1. Ag$_{3}$Li$_{2}$Lu (space group P-3m1): SOGGA average volume per atom 17.5 Å³ per atom
2. monoclinic Ir$_{4}$Ta$_{2}$ScYSbP$_{3}$ (space group Pm, No. 6): r2SCAN average volume per atom 18.7 Å³ per atom
3. ordered Ba$_{0.75}$Ca$_{0.25}$S (space group Cmmm): GAM average volume per atom 31.5 Å³ per atom
4. Fe$_{2}$NiPt$_{2}$V (space group I4mm): PBEsol average volume per atom 12.7 Å³ per atom
5. ClH$_{2}$O$_{2}$Tb (space group P2$_{1}$/m): r2SCAN (remark: not the ground state) average volume per atom 12.0 Å³ per atom; vs experiment: volume = 11.88 Å³/atom (140 K, diffraction)
6. S$_{2}$Se$_{2}$SiSn$_{2}$ (space group Cm): r2SCAN average volume per atom 28.9 Å³ per atom
7. B$_{6}$Nb$_{2}$Y (space group P6/mmm): r2SCAN average volume per atom 10.0 Å³ per atom
8. Al$_{2}$C$_{2}$TaTi$_{3}$ (space group P3m1): r2SCAN average volume per atom 13.9 Å³ per atom
9. AsMnSe$_{4}$ (space group P-1): r2SCAN+rVV10 average volume per atom 22.3 Å³ per atom
10. Cl$_{6}$CsRe (space group R-3): PBEsol average volume per atom 27.6 Å³ per atom
11. Cs3AgF4 (space group Immm): r2SCAN+rVV10 average volume per atom 23.4 Å³ per atom
12. CoGaSc$_{2}$ (space group Fm-3m): PBEsol (remark: not the ground state) average volume per atom 16.4 Å³ per atom
13. Pd$_{3}$Ta (space group P6$_{3}$/mmc): r2SCAN average volume per atom 15.2 Å³ per atom; vs experiment: Pd3Ta (I4/mmm): volume = 15.01 Å³/atom (diffraction)
14. In6Ga2NAs7 (space group P1): r2SCAN average volume per atom 23.1 Å³ per atom
15. PdPt$_{6}$ (space group C2/m): SevenNet-0 (machine-learned potential) average volume per atom 15.7 Å³ per atom
16. PdCo2Sn4 (space group P-1): MACE-MPA-0 (machine-learned potential) average volume per atom 18.9 Å³ per atom
17. Hf3C2O (space group C2/m): r2SCAN average volume per atom 12.2 Å³ per atom
18. Ag3AuSb4Te4 (space group Cm): PET-OMat-S (machine-learned potential) average volume per atom 29.3 Å³ per atom
19. Al$_{2}$Ir (space group Cmcm): r2SCAN average volume per atom 15.1 Å³ per atom
20. Mg4IrPtAl2 (space group P-6m2): PET-OMat-S (machine-learned potential) average volume per atom 17.9 Å³ per atom
21. InPt$_{4}$Sc$_{3}$ (space group R-3m): PET-OMat-S (machine-learned potential) average volume per atom 18.1 Å³ per atom
22. Ag$_{2}$S$_{4}$SnTi (space group Pmn2$_{1}$): PBEsol average volume per atom 23.0 Å³ per atom
23. HgMgS$_{3}$Zn (space group Imm2): PBEsol average volume per atom 22.3 Å³ per atom
24. SrAuAs (space group I41md): PET-OMAD-S (machine-learned potential) average volume per atom 24.4 Å³ per atom